DFT results

formula & symmetry & method & remark & result & measured \\
\hline
EuMg2Sb2 & P-3m1 & HSEsol & - & lattice constant a 4.674 Å; cell parameter along the c axis 7.670 Å & a = 4.686, c = 7.723 Å (trigonal CaAl2Si2-type, 300 K, powder XRD) \\
TmPt3 & Pm-3m & r2SCAN+rVV10 & - & lattice constant a 4.037 Å & a = 4.04 Å (X-ray powder diffraction) \\
scheelite-type calcium molybdate & I4_1/a & PBE0 & - & lattice constant a 5.237 Å; cell parameter along the c axis 11.452 Å & a = 5.225, c = 11.432 Å (powellite, synthetic, annealed at 1000 C) \\
layered perovskite Sr2RuO4 & I4/mmm & vdW-DF2 & - & lattice constant a 3.961 Å; cell parameter along the c axis 13.133 Å & a = 3.875, c = 12.728 Å (K2NiF4 type) \\
body-centered tetragonal indium & - & hybrid DFT (HSE06) & - & lattice constant a 3.313 Å; cell parameter along the c axis 4.852 Å & a = 3.253, c = 4.947 Å (In type, tI2, 298 K) \\
Sr2ZnSn2OS6 & P-421m & r2SCAN+D3 & - & lattice constant a 9.644 Å; cell parameter along the c axis 6.325 Å & a = 9.664, c = 6.33 Å (tetragonal) \\
Tl4Nb2S11 & P-1 & hybrid DFT (HSE06) & - & lattice constant a 8.209 Å; lattice parameter b 9.205 Å; cell parameter along the c axis 13.313 Å; unit-cell parameter α 71.96 deg; lattice angle β 88.64 deg; γ 84.24 deg & - \\
AlB2-type manganese diboride & P6/mmm & optB88-vdW & - & lattice constant a 2.991 Å; cell parameter along the c axis 2.993 Å & a = 3.009, c = 3.037 Å (hexagonal) \\
monoclinic samarium oxide & - & DFT (r2SCAN) & - & lattice constant a 14.247 Å; lattice parameter b 3.618 Å; cell parameter along the c axis 8.865 Å; lattice angle β 99.93 deg & a = 14.16, b = 3.621, c = 8.84 Å (powder X-ray diffraction, on the paper's own axes) \\
CeSn3 & Pm-3m & vdW-DF-cx & - & lattice constant a 4.656 Å & a = 4.722 Å (ordered Cu3Au type) \\
Zr2Ag & I4/mmm & OFR2 & - & lattice constant a 3.247 Å; cell parameter along the c axis 11.920 Å & a = 3.253 Å (C11b) \\
Heusler Ni2ZrAl & - & vdW-DF2 & - & lattice constant a 6.244 Å & a = 6.123 Å (Cu2MnAl type) \\
molybdenum tribromide (MoBr3) & Pmmn & PBE+D3 & - & lattice constant a 6.032 Å; lattice parameter b 11.389 Å; cell parameter along the c axis 6.586 Å & a = 6.06, b = 11.423, c = 6.595 Å (diffraction, on the paper's own axes) \\
BaHgSe2 & Pmc2_1 & DFT (PBEsol) & - & lattice constant a 4.356 Å; lattice parameter b 14.752 Å; cell parameter along the c axis 7.532 Å & a = 4.358, b = 14.881, c = 7.59 Å (153 K, diffraction, on the paper's own axes) \\
L10 iron platinum & - & r2SCAN+rVV10 & - & lattice constant a 2.722 Å; cell parameter along the c axis 3.712 Å & a = 2.724, c = 3.72 Å (X-ray diffraction) \\
α-beryllium chloride & Ibam & vdW-DF3-opt2 & - & lattice constant a 5.105 Å; lattice parameter b 9.630 Å; cell parameter along the c axis 5.208 Å & a = 5.285, b = 9.807, c = 5.227 Å (diffraction, on the paper's own axes) \\
Nb3Ir & Pm-3n & DFT (PBEsol) & - & lattice constant a 5.111 Å & a = 5.133 Å (A15) \\
Cs2CuNbSe4 & Fddd & r2SCAN+D4 & - & lattice constant a 5.784 Å; lattice parameter b 14.604 Å; cell parameter along the c axis 25.528 Å & a = 5.804, b = 14.486, c = 25.418 Å (293 K, X-ray diffraction, on the paper's own axes) \\
CsGdZnTe3 & Cmcm & revPBE & - & lattice constant a 4.534 Å; lattice parameter b 17.808 Å; cell parameter along the c axis 11.999 Å & a = 4.416, b = 16.715, c = 11.699 Å (153 K, X-ray diffraction, on the paper's own axes) \\
BaV2O5(SeO3) & Pnma & LAK & - & lattice constant a 14.090 Å; lattice parameter b 5.406 Å; cell parameter along the c axis 9.059 Å & a = 13.929, b = 5.379, c = 8.985 Å (296 K, diffraction, on the paper's own axes) \\
Cs3Bi2I6Cl3 & P-3m1 & r2SCAN0 & - & lattice constant a 8.321 Å; cell parameter along the c axis 10.068 Å & a = 8.244, c = 10.034 Å (trigonal layered <111> halide perovskite, 300 K, synchrotron powder XRD refinement) \\
CsDyCdSe3 & Cmcm & BLYP & - & lattice constant a 4.395 Å; lattice parameter b 16.836 Å; cell parameter along the c axis 11.477 Å & a = 4.242, b = 15.827, c = 11.083 Å (153 K, diffraction, on the paper's own axes) \\
B33 HfPt & Cmcm & optB88-vdW & - & lattice constant a 3.409 Å; lattice parameter b 10.336 Å; cell parameter along the c axis 4.282 Å & - \\
monoclinic nickel diphosphide & C2/c & optB88-vdW & - & lattice constant a 6.507 Å; lattice parameter b 5.630 Å; cell parameter along the c axis 5.648 Å; lattice angle β 119.24 deg & a = 6.374, b = 5.616, c = 5.629 Å (single crystal, 100 K, single-crystal X-ray diffraction, on the paper's own axes) \\
Gd2O3 & Ia-3 & vdW-DF-cx & - & lattice constant a 10.758 Å & a = 10.813 Å \\
ScOs2 & P63/mmc & revPBE+D3 & - & lattice constant a 5.161 Å; cell parameter along the c axis 8.441 Å & a = 5.179, c = 8.484 Å (C14) \\
Tl3AsS4 & Pnma & revPBE & it relaxed far from the starting structure & lattice constant a 9.904 Å; lattice parameter b 11.956 Å; cell parameter along the c axis 9.595 Å & a = 8.894, b = 10.855, c = 9.079 Å (diffraction, on the paper's own axes) \\
rock-salt NaBr & Fm-3m & DFT (PBE) & - & lattice constant a 6.033 Å & a = 5.962 Å \\
CaPtO3 & Cmcm & B3LYP & - & lattice constant a 3.158 Å; lattice parameter b 10.067 Å; cell parameter along the c axis 7.392 Å & a = 3.126, b = 9.92, c = 7.351 Å (diffraction, on the paper's own axes) \\
Mg7Si4O14(OH)2 & C2 & DFT (r2SCAN) & - & lattice constant a 10.192 Å; lattice parameter b 11.598 Å; cell parameter along the c axis 5.668 Å; lattice angle β 126.40 deg & - \\
cubic Laves phase LaPt2 & - & revPBE+D3 & - & lattice constant a 7.731 Å & a = 7.781 Å (diffraction) \\
BaCuSF & P4/nmm & optB88-vdW & - & lattice constant a 4.116 Å; cell parameter along the c axis 9.017 Å & a = 4.123, c = 9.033 Å \\